Calculated properties

compound  space group  system  observed  theory  remark  result
TiGe2O6  C2  -2% biaxial strain in the (010) plane  -  PBE  -  longest distance from Ge to its first shell of neighbours 1.773 Å; strain normal to the (010) plane 0.838 %
AlInMnNi  P4/mmm  (001) biaxial strain, ε = +1%  -  r2SCAN  -  theoretical band gap 0.0 eV
fluorite CdF2  Fm-3m  -  volume = 13.03 Å³/atom (diffraction)  vdW-DF-C09  -  volume 13 Å³ per atom
nickel orthotellurate (Ni3TeO6)  R3  (0001) biaxial strain, ε = -3%  unstrained Ni3TeO6 (R3): volume = 10.37 Å³/atom (292 K, diffraction)  r2SCAN  -  volume 10 Å³ per atom
ordered Sn0.125Si0.875  P3m1  uniaxial strain ∥ [0001]: +3.6%, transverse dimensions constant  -  SCAN  -  density of states within about 0.2 eV of the Fermi level 0.095 states/eV per atom
Sr5Mn2InO10  I4/mmm  -  -  PBE+U  -  volume 14 Å³ per atom
CsRbPtI6  F-43m  -0.8% biaxial strain in the (111) plane  -  AM05  doubtful  hole mass (harmonic mean over directions) 0.861 m_e
In2GaN2As  P3m1  -2% uniaxial strain along [0001]  -  PBE+D3  -  volume 18 Å³ per atom
rubidium magnesium fluoride (RbMgF3)  Pm-3m  in the unit cell of KMgF3  -  HSE06  -  theoretical smallest direct gap 10.16 eV
LuGa2AlS6  R3  -  -  r2SCAN  -  mean electron effective mass 0.26 electron masses
ordered Cd0.4Zn0.6Se0.2Te0.8  R3m  uniaxially strained by -2.4% along [1-100]  -  PBEsol  -  hole mass (harmonic mean over directions) 0.213 m_e; energy relative to the unstrained cell 2.987 meV/atom; uniaxial stress, positive in tension -1.282 GPa
ordered AlP0.5As0.5  P3m1  -  -  HSE06@PBE  -  theoretical band gap 1.9 eV
ordered In0.75Al0.25P  Cm  uniaxially strained by -2.4% along [001]  -  r2SCAN  -  lattice constant a 13.65 Å; lattice constant b 4.131 Å; lattice constant c 6.926 Å; density 4.282 g/cm³; mean distance to the nearest neighbour 2.449 Å; shortest distance from Al to its first shell of neighbours 2.363 Å
CdSnO2  P4mm  under 3 GPa  -  rev-vdW-DF2  -  theoretical band gap 0.3 eV
ordered AlSb0.25P0.75  P-43m  -  -  PBEsol  -  shear modulus (Hill average) 40.06 GPa; Young's modulus (Hill average) 102.2 GPa; elastic constant C11 112.7 GPa; elastic constant C12 57.63 GPa; elastic constant C44 51.50 GPa
In2AlBN4  Cm  -  -  PBEsol  -  formation energy -0.3 eV per atom
NiIn2F8  P2_1/c  -  -  PBE+U  -  volume 14 Å³ per atom
ordered Sn0.5Si1.5GeC  Amm2  -  -  LDA  -  density of states within about 0.2 eV of the Fermi level 0.221 states/eV per atom
InGa2AlO6  R3  -  -  PBEsol  -  mean electron effective mass 0.25 electron masses
ordered Si0.5Sn0.5  P-3m1  -  -  MACE-MPA-0 (machine-learned potential)  -  volume 27 Å³ per atom
ScNbPSe2  R3m  -  -  PBE+D3(BJ)  -  density of states within about 0.2 eV of the Fermi level 0.424 states/eV per atom
Pd2Ge  P6_3/mmc  -  Pd2Ge (Fe2P type, P-62m): density = 10.69 g/cm³ (X-ray density)  PBE  -  density 10.31 g/cm³; mean distance to the nearest neighbour 2.611 Å; lattice constant a 4.323 Å; lattice constant c 5.682 Å; mean distance from the Pd site to its first shell of neighbours 2.822 Å
wurtzite aluminum antimonide  -  -  AlSb (zincblende, F-43m): shear modulus = 31.1 GPa (isotropic polycrystal average), Young's modulus = 79.4 GPa (isotropic polycrystal average)  LDA  -  shear modulus (Hill average) 31.45 GPa; Young's modulus (Hill average) 79.58 GPa; elastic constant C11 102.9 GPa; elastic constant C12 37.70 GPa; elastic constant C13 26.97 GPa
Sn2CGe  Pm  -  -  PBEsol  -  formation energy 0.4 eV per atom
TaNi3Cu3Ga  Pmmm  -  -  PBEsol  -  lattice constant a 3.678 Å; lattice constant b 3.851 Å; lattice constant c 6.781 Å; density 10.67 g/cm³; mean distance to the nearest neighbour 2.487 Å; shortest distance from Ga to its first shell of neighbours 2.480 Å
ordered CdTe0.75Se0.25  R3m  -  -  PET-OMat-S (machine-learned potential)  -  shear modulus (Hill average) 14.02 GPa; Young's modulus (Hill average) 37.47 GPa; elastic constant C11 58.95 GPa; elastic constant C12 30.52 GPa; elastic constant C13 26.31 GPa; elastic constant C33 59.44 GPa
ordered Hf0.5Zr0.25Ti0.25S2  P2/m  uniaxially strained by +3% along [010]  -  PET-OMat-S+D3(BJ) (machine-learned potential)  -  lowest optical phonon at the zone centre (negative if imaginary) -68.78 cm⁻¹
HfIrSi2  Pmn2_1  -  -  PBE  -  volume 15 Å³ per atom
MgCu2ZnO4  Pm  on the lattice of MgCd2ZnO4  -  PBEsol  -  theoretical band gap 0.0 eV
Pt4SeS7  -  sheet, +1% biaxial strain in its plane  -  r2SCAN  -  mean electron effective mass 0.69 electron masses
VNbO4  Cmmm  +1% biaxial strain in the (001) plane  -  r2SCAN  -  volume 11 Å³ per atom
In3AlB2P6  Cm  -  -  PET-MAD-S 1.6 (machine-learned potential)  -  bulk modulus 84 GPa